Calculated properties

1. A7 Sb, under uniaxial strain of -2% in the [11$\bar{2}$0] direction: DFT-PBEsol average transverse strain 0.721 %
2. ordered ZnS$_{0.875}$Se$_{0.125}$ (P3m1, No. 156), at 10 gigapascals: DFT-PBEsol relative volume variation -9.809 %
3. CdF$_{4}$Pb (P4/mmm, No. 123), under uniaxial strain of +1.5% in the [110] direction: SevenNet-l3i5 (machine-learned potential) energy relative to the unstrained structure 1.036 meV atom⁻¹, axial stress under uniaxial loading (tensile positive) 1.412 GPa
4. cubic BaO$_{3}$Zr (Pm$\bar{3}$m, No. 221), ε$_{biax}$ = -2.25% in the (001) plane, all other strains zero: GW (G₀W₀@PBEsol) calculated VBM–CBM gap 4.74 eV; vs observed: unstrained BaO3Zr (cubic perovskite, Pm-3m): band gap = 4.76 eV (UV-visible transmittance)
5. AlIn$_{2}$P$_{3}$ (I$\bar{4}$m2, No. 119), using the In$_{2}$AlAs$_{3}$ cell parameters: DFT-PBE min. optical phonon freq. at Γ (imag. as negative) 68.03 cm-1
6. CNbSiTa (R3m, No. 160), at 5 gigapascals: DFT-PBEsol volume 13.5 Å3/atom
7. C$_{8}$Hf$_{2}$Ta$_{3}$V$_{3}$ (Pm, No. 6), biaxially strained by +2% in the (100) plane: PET-OMAD-S (machine-learned potential) volume 10.8 Å3/atom
8. F$_{6}$FeK$_{2}$Mg (C2/m, No. 12): DFT-PBE calculated VBM–CBM gap 0.34 eV
9. ordered Sn$_{0.25}$Si$_{0.75}$ (P$\bar{4}$m2, No. 115), using the GeSi$_{3}$ cell parameters: DFT-PBEsol modulus of rigidity (Hill average) 41.94 GPa, Hill-averaged Young's modulus 112.3 GPa, elastic constant C$_{11}$ 184.3 GPa, elastic constant C$_{12}$ 71.80 GPa, elastic constant C$_{13}$ 95.39 GPa, elastic constant C$_{33}$ 154.8 GPa
10. In2GeSiO7 (Cm), +1% biaxial strain in the (001) plane: DFT-PBEsol calculated min. direct gap 2.449 eV
11. BiGaSe$_{2}$Te (R3m, No. 160): PBE+D3(BJ) crystal density 7.056 g/cm^3, average nearest-neighbor distance 2.797 Å, a-axis lattice constant 4.043 Å, c 28.14 Å, ⟨d⟩ from the Bi site to its 6 NNs 2.947 Å
12. HO$_{2}$Sc (P2$_{1}$/m, No. 11): rev-vdW-DF2 E$_{form}$ -2.74 eV atom⁻¹; vs observed: HO2Sc (orthorhombic): formation enthalpy = -1093.3 kJ/mol (298 K)
13. α-Ti (P6$_{3}$/mmc, No. 194): MEAM (force field) min. optical phonon freq. at Γ (imag. as negative) 134.5 cm-1
14. ordered Ga$_{0.5}$Al$_{0.5}$P (P3m1, No. 156), under uniaxial strain of -1.5% in the [11$\bar{2}$0] direction: GFN1-xTB (tight binding) energy relative to the unstrained structure 1.613 meV atom⁻¹, axial stress under uniaxial loading (tensile positive) -1.603 GPa
15. GePbSn$_{2}$ (Pmm2, No. 25): SevenNet-0 (machine-learned potential) modulus of rigidity (Hill average) 7.01 GPa, Hill-averaged Young's modulus 19.69 GPa, isotropic Poisson ratio (VRH) 0.405, longitudinal wave velocity of the polycrystalline aggregate 2.688 km s⁻¹, polycrystalline transverse sound velocity 1.075 km s⁻¹, Θ$_{D}$ (elastic) 110.4 K
16. ordered W$_{0.5}$Mo$_{0.5}$O$_{3}$ (P2$_{1}$, No. 4): DFT-r2SCAN (remark: doubtful) m$_{h}$* (harmonic average over directions) 1.650 m_e
17. Cu2S (P43212), +1% uniaxial strain along [110]: PET-OMat-S (machine-learned potential) volume 14.8 Å3/atom; vs observed: unstrained Cu2S (P43212): volume = 15.02 Å³/atom (diffraction)
18. O$_{8}$SiSnZn$_{4}$ (F$\bar{4}$3m, No. 216): SevenNet-0+D3(BJ) (machine-learned potential) (remark: without LO-TO splitting) highest Γ-point phonon frequency 752 cm-1
19. SnPbO2 (P4/nmm): rev-vdW-DF2 m$_{h}$* (harmonic average over directions) 2.034 m_e
20. AsCrNi (P$\bar{6}$2m, No. 189), biaxially strained by -1.2% in the (0001) plane: MACE-MPA-0 (machine-learned potential) volume 13.3 Å3/atom; vs observed: unstrained AsCrNi (P-62m): volume = 13.09 Å³/atom (diffraction)
21. ordered Hf$_{0.5}$Ti$_{0.5}$O$_{2}$ (P$\bar{4}$2$_{1}$m, No. 113): DFT-PBE (remark: doubtful) m$_{e}$* 3.44 m_e
22. Zr3Si3N8 (R3), -3% biaxial strain in the (0001) plane: TPSS m$_{e}$* 1.31 m_e
23. GeO$_{2}$ (C222$_{1}$, No. 20): DFT-PBEsol (remark: without LO-TO splitting) highest Γ-point phonon frequency 1030 cm-1; vs observed: GeO2 (rutile, P42/mnm): highest zone-centre phonon = 870 cm⁻¹ (single crystal, nonpolarized backscattering Raman)
24. TiTaCN (R3m), at 2 GPa: DFT (LDA) a-axis lattice constant 3.043 Å, c 14.95 Å, crystal density 10.59 g/cm^3, average nearest-neighbor distance 2.133 Å, minimum distance from C to its nearest neighbors 2.104 Å, first-shell C bond distance (max.) 2.157 Å
25. PbS$_{5}$Zn$_{4}$ (R3m, No. 160): DFT-PBE m$_{h}$* (harmonic average over directions) 0.563 m_e
26. I$_{2}$KTl (P$\bar{3}$m1, No. 164): DFT-PBEsol crystal density 4.927 g/cm^3, average nearest-neighbor distance 3.471 Å, a-axis lattice constant 4.809 Å, c 8.369 Å, ⟨d⟩ from the I site to its 6 NNs 3.477 Å
27. HfO$_{6}$Pb$_{2}$Ti (P4mm, No. 99): DFT-PBEsol crystal density 9.151 g/cm^3, average nearest-neighbor distance 2.039 Å, a-axis lattice constant 5.628 Å, ⟨d⟩ from the Hf site to its 6 NNs 2.085 Å
28. GaInSb2 (C2/m): DFT-r2SCAN volume 25.4 Å3/atom
29. WC-type NNb (P$\bar{6}$m2, No. 187), under uniaxial strain of +1% in the [1$\bar{1}$00] direction: DFT-PBEsol DOS near E$_{F}$ (about ±0.2 eV) 0.119 states/eV per atom, energy relative to the unstrained structure 1.610 meV atom⁻¹, axial stress under uniaxial loading (tensile positive) 5.030 GPa
30. CrO$_{3}$ (Ama2, No. 40): r2SCAN+rVV10 volume 13.7 Å3/atom; vs observed: volume = 14.71 Å³/atom (diffraction)
31. WTiSi2 (Pmc21), +2% biaxial strain in the (001) plane: DFT-PBEsol first-shell Ti bond distance (max.) 2.609 Å, perpendicular strain ε$_{⊥}$ along the (001) normal -1.862 %
32. AlLaO$_{3}$ (Cmcm, No. 63): DFT-PBEsol E$_{form}$ -3.37 eV atom⁻¹; vs observed: La2Al2O6 (R-3c): formation enthalpy = -3588 kJ/mol, or -3.7185 eV/atom (298 K)